gamma-Si$_{3}$N$_{4}$, ε$_{biax}$ = +2% in the (111) plane / non-SCC DFTB (tight binding) / V/N: 9.6 Å³ per atom; vs expt.: unstrained Si3N4 (P63/m): volume = 10.39 Å³/atom (150 K, diffraction)
Ag$_{2}$V$_{3}$ (I4/mmm, #139) / r2SCAN+SOC / V/N: 14.9 Å³ per atom
NiRh$_{2}$Sc (P4/mmm, #123) / PBEsol / V/N: 13.8 Å³ per atom
ordered Sc$_{0.5}$Ga$_{0.5}$N (Cmmm, #65) / PBEsol / V/N: 10.4 Å³ per atom